DFT results

Within r2SCAN, Ti$_4$Ta$_2$In in C2/m is found to have an atomic volume of 18 Å3/atom. CuAlSi in F$\bar{4}$3m was studied in r2SCAN, where its atomic volume equals 15 Å3/atom. Within r2SCAN+rVV10, Fr2HgI4 in P21/m is found to have an atomic volume of 48 Å3/atom. Cs$_3$LiBr$_4$ in Pnma was studied in r2SCAN+rVV10, where its atomic volume equals 38 Å3/atom. YCu$_4$Ga$_6$ in P$\bar{6}$m2 was studied in r2SCAN, where its atomic volume equals 15 Å3/atom. Experimentally, C5H9ErN2O8 (C2221) has a volume of 10.30 Å³/atom (290 K, diffraction). Within r2SCAN+rVV10, C5H9ErN2O8 in C2221 is found to have an atomic volume of 10 Å3/atom. Within r2SCAN, CsF2 in I4/mmm is found to have an atomic volume of 23 Å3/atom. Sr$_2$InRhO$_6$ in P2$_1$/c was studied in r2SCAN, where its atomic volume equals 13 Å3/atom. HfNb$_3$S$_6$ in P6$_3$22 was studied in r2SCAN, where its atomic volume equals 19 Å3/atom. Within r2SCAN, Y$_3$RuIr$_2$In$_2$Sn in Amm2 is found to have an atomic volume of 21 Å3/atom. Within r2SCAN+U+rVV10, NH4V(HPO3)2 in Cmc21 is found to have an atomic volume of 10 Å3/atom. LaCo$_4$Sn$_6$ in I$\bar{4}$2m was studied in r2SCAN, where its atomic volume equals 19 Å3/atom. Within r2SCAN, ZnP4 in P21/c is found to have an atomic volume of 18 Å3/atom. BaZnGa in P-6m2 was studied in r2SCAN, where its atomic volume equals 29 Å3/atom. Cs$_2$CoNbS$_4$ in P$\bar{1}$ was studied in r2SCAN+rVV10, where its atomic volume equals 30 Å3/atom. Mn$_3$NiPd$_{12}$ in P4/mmm was studied in r2SCAN, where its atomic volume equals 15 Å3/atom. Within r2SCAN, La$_3$ScMg$_4$ in P4/mmm is found to have an atomic volume of 29 Å3/atom. MgScSe$_2$ in R$\bar{3}$m was studied in r2SCAN, where its atomic volume equals 20 Å3/atom. Zn$_3$Ga$_8$ in Pm$\bar{3}$m was studied in r2SCAN, where its atomic volume equals 18 Å3/atom. Ca3OsN3 in P63/m was studied in r2SCAN, where its atomic volume equals 17 Å3/atom. YMnAlS$_4$ in Imma was studied in r2SCAN, where its atomic volume equals 21 Å3/atom. Au$_5$Al in Cmmm was studied in r2SCAN, where its atomic volume equals 17 Å3/atom. MgZr$_3$Zn$_4$ in I4/mmm was studied in r2SCAN, where its atomic volume equals 18 Å3/atom. As measured, Cu2V2O7 (Fdd2) has a volume of 12.71 Å³/atom (diffraction). Within r2SCAN+U, Cu$_2$V$_2$O$_7$ in C2/m is found to have an atomic volume of 13 Å3/atom.